DFT results

| Crystal | Space group | System | Method | Remark | Result | expt. |
|---|---|---|---|---|---|---|
| Mg2Be3STe4 | R3m | - | PET-OMat-S (machine-learned potential) | - | V/N 25.3 Å³ per atom | - |
| ZnK2Se2 | Ibam | at the lattice parameters of K2ZnTe2 | DD-RSH-CAM | - | calculated E_g 3.46 eV | - |
| M'-YTaO4 | P2/c | +2% biaxial strain in the (100) plane, other dimensions held | r2SCAN | - | average nearest-neighbour interatomic distance 1.986 angstrom; shortest Y–neighbor distance in the first coordination shell 2.299 angstrom; longest Y bond length in the first coordination shell 2.636 angstrom | - |
| wurtzite LaN | - | - | GW (G₀W₀@HSE06) | - | calculated E_g 2.24 eV | - |
| SnInAgTe2Se2 | P1 | - | SCAN | doubtful: it includes the strain energy of another functional's geometry | mixing energy relative to AgInSnTe4 and AgInSnSe4 in the I-4 structure 6.048 meV/atom | - |
| BaO2 | Cmcm | -2.4% uniaxial strain along [010] | PBEsol | without LO-TO splitting | highest optical phonon frequency at Γ 893 1/cm | unstrained BaO2 (I4/mmm): highest zone-centre phonon = 843 cm⁻¹ (powder, Raman) |
| InAuSc | F-43m | - | LDA | - | second-order elastic constant C44 20.51 GPa; Hill-averaged Poisson ratio 0.403; polycrystalline longitudinal sound velocity 3.855 km s⁻¹; S-wave velocity of the polycrystalline material 1.552 km s⁻¹; Θ_D (elastic) 187.6 K | - |
| Sn2Co2Ba | I4/mmm | - | r2SCAN+rVV10 | - | E_f -0.13 eV per atom | - |
| LiTaIrAl | F-43m | at 8 GPa | LDA | - | V/N 13.4 Å³ per atom | - |
| SnGe7Si4 | P1 | -1.6% biaxial strain parallel to (001) | MACE-MPA-0 (machine-learned potential) | without LO-TO splitting | highest optical phonon frequency at Γ 412 1/cm | - |
| Hg6SSe2Te3 | P3m1 | - | PBEsol | - | V/N 31.0 Å³ per atom | - |
| WZrSSe3 | P3m1 | - | GFN1-xTB (tight binding) | doubtful: it relaxed to a cell whose proportions differ from the given one's by over 8%; without LO-TO splitting | highest optical phonon frequency at Γ 337 1/cm | - |